At the LDA level, rhombohedral tin(II) iodide [R3̄m, rhombohedral] shows a mean atomic volume of 38.0 Å^3/atom.
At the PET-OMAD-S (machine-learned potential) level, orthorhombic GeZn [Cmc2₁, orthorhombic] shows a mean atomic volume of 19.6 Å^3/atom.
At the LAK level, L10 IrTa (+1% uniaxial strain along [100]) shows a mean atomic volume of 16.4 Å^3/atom. Measurements on unstrained IrTa (Pmma) find a volume of 15.47 Å³/atom (diffraction).
At the r²SCAN level, inverse Heusler AlFeMn₂ [F4̄3m, cubic] (remark: doubtful) shows a mean atomic volume of 13.3 Å^3/atom.
According to HISS, trigonal CNTi₂ [P3m1, trigonal] has a mean atomic volume of 9.5 Å^3/atom.
According to PBEsol, cuprite cuprous oxide (+1.5% uniaxial strain along [111]) has a mean atomic volume of 12.5 Å^3/atom. Measurements on unstrained Cu2O (Pn-3m) find a volume of 12.97 Å³/atom (diffraction).
At the BLYP level, orthorhombic strontium zinc oxide [Cmcm, orthorhombic] shows a mean atomic volume of 14.8 Å^3/atom. When SrZnO2 (Pnma) is measured, the volume is 13.90 Å³/atom (diffraction).
According to r²SCAN, tetragonal Lu₃Ni₂Rh [P4/mmm, tetragonal] has a mean atomic volume of 17.9 Å^3/atom.
At the optPBE-vdW level, TaAsO5 [P4/nmm] shows a mean atomic volume of 13.2 Å^3/atom.
At the optB88-vdW level, tetragonal Li₆S₂Se [I4/mmm, tetragonal] (+1.5% biaxial strain in the (001) plane) shows a mean atomic volume of 16.5 Å^3/atom.
According to r²SCAN, orthorhombic CuIrW₂ [Cmmm, orthorhombic] has a mean atomic volume of 14.4 Å^3/atom.
At the r²SCAN+SOC level, tetragonal Cu₂PdZn₄ [I4/mmm, tetragonal] shows a mean atomic volume of 14.4 Å^3/atom.
At the optB88-vdW level, MoGeSi [P-62m] shows a mean atomic volume of 15.6 Å^3/atom.
According to r²SCAN, Cd2Mg3ZnTe6 [P1] has a mean atomic volume of 33.3 Å^3/atom.
According to PBEsol, rhombohedral BiCuSSi [R3m, rhombohedral] has a mean atomic volume of 22.5 Å^3/atom.
At the PET-MAD-S 1.6 (machine-learned potential) level, trigonal AlAsGa₂P₂ [P3m1, trigonal] (+3.6% biaxial strain in the (0001) plane) shows a mean atomic volume of 22.3 Å^3/atom.
At the WC level, tetragonal BaIn₅Pt [P4/mmm, tetragonal] shows a mean atomic volume of 25.9 Å^3/atom.
At the PBEsol+D3 level, rhombohedral As₂Ca₄HI [R3̄m, rhombohedral] shows a mean atomic volume of 24.6 Å^3/atom.
According to r²SCAN, L10 CoPt [P4/mmm] (-1% uniaxial strain along [001]) has a mean atomic volume of 13.3 Å^3/atom. In experiments on unstrained CoPt (P4/mmm), the volume is 13.34 Å³/atom (diffraction).
According to SOGGA11, tetragonal PSiW₂ [P4mm, tetragonal] has a mean atomic volume of 14.4 Å^3/atom.
According to PBEsol, orthorhombic tellurium dioxide [Fdd2, orthorhombic] (remark: doubtful: it relaxed to a cell whose proportions differ from the given one's by over 8%) has a mean atomic volume of 15.4 Å^3/atom. Experiment gives TeO2 (P41212) a volume of 14.70 Å³/atom (diffraction).
According to r²SCAN, tetragonal CuPS₃ [P4₂/mnm, tetragonal] (at 2 GPa) has a mean atomic volume of 19.8 Å^3/atom.
According to HSE06, trigonal C₆NbTi₅ [P3̄m1, trigonal] (+1.5% uniaxial strain along [0001]) has a mean atomic volume of 10.3 Å^3/atom.
According to r²SCAN, Si4Sn3Ge [P1] has a mean atomic volume of 25.4 Å^3/atom.
At the WC level, rhombohedral BaCu₂Mg [R3m, rhombohedral] shows a mean atomic volume of 24.2 Å^3/atom.
At the HSE06 level, tetragonal FeNiPt₂ [P4/mmm, tetragonal] (-1.5% uniaxial strain along [001]) shows a mean atomic volume of 13.7 Å^3/atom.
According to PET-MAD-S 1.6 (machine-learned potential), orthorhombic ordered Ge₀.₅Si₄.₅C [Pmm2, orthorhombic] (+1.6% uniaxial strain along [100]) has a mean atomic volume of 16.6 Å^3/atom.
At the HSE12 level, SrCaMg4Ga2Sn2 [Amm2] shows a mean atomic volume of 25.4 Å^3/atom.
At the HISS level, orthorhombic ordered ZrAl₀.₅In₀.₅ [Pmmm, orthorhombic] shows a mean atomic volume of 20.5 Å^3/atom.
At the r²SCAN level, ScGaAl2N4 [P-42m] (+1% biaxial strain in the (001) plane) shows a mean atomic volume of 11.7 Å^3/atom.
At the PBEsol level, rhombohedral ordered Mg₀.₂Cd₀.₈Se [R3m, rhombohedral] (+1.2% biaxial strain in the (0001) plane) shows a mean atomic volume of 28.1 Å^3/atom.
At the PET-OMat-S (machine-learned potential) level, tetragonal CdSnTe₄Zn₂ [I4̄, tetragonal] (-1.5% uniaxial strain along [001]) shows a mean atomic volume of 35.0 Å^3/atom.